According to PBEsol on HSE06 bands+SOC, ZnBeS₂ (P3m1, No. 156) (uniaxial strain ∥ [0001]: -2%) has an electron mobility (directional average, 300 K) of 81.52 cm²/(V s), an electron mobility μe in the loading direction at T = 300 K of 66.95 cm²/(V s), an average electron mobility perpendicular to the stress at 300 K of 88.80 cm²/(V s), a hole mobility μh at 300 K (averaged over directions) of 52.88 cm²/(V s), a μh along the stress axis at 300 K of 39.78 cm²/(V s) and an average hole mobility perpendicular to the stress at 300 K of 59.43 cm²/(V s).

According to DFT (PBEsol), alpha′-InAg₃ (Pm3̄m, No. 221) (-0.5% biaxial strain parallel to (001)) (remark: doubtful: the k-mesh, or the interpolation on it, may be too coarse) has an E(ε) − E(0) of -0.350 meV atom⁻¹ and an average in-plane stress (tensile positive) of 0.325 GPa.

At the r2SCAN meta-GGA level, GaBAs₂ (R3m, No. 160) (+2.4% biaxial strain parallel to (0001)) shows a strain component in the direction normal to (0001) of -0.785 %.

In experiments on unstrained BAs (zinc blende, F-43m), the highest zone-centre phonon is 698 cm⁻¹ (single crystal, 294 K, Raman spectroscopy). At the DFT (PBEsol) level, cubic boron arsenide (F4̄3m, No. 216) (uniaxial strain ∥ [111]: +2.4%) (remark: without LO-TO splitting) shows a top zone-centre optical mode of 686 cm⁻¹.